DFT results

compound; space group; method; density [g/cm³]; mean distance to the nearest neighbour [Å]; lattice constant a [Å]; lattice constant b [Å]; lattice constant c [Å]; β of the conventional cell [°]; experiment
monoclinic Y2O3; C2/m; DFT (PBE); 5.369; 2.243; 14.06; 3.502; 8.654; 100.4; density 5.43 g/cm³ (monoclinic), a = 13.892, b = 3.494, c = 8.614 Å (synchrotron powder XRD, on the paper's own axes)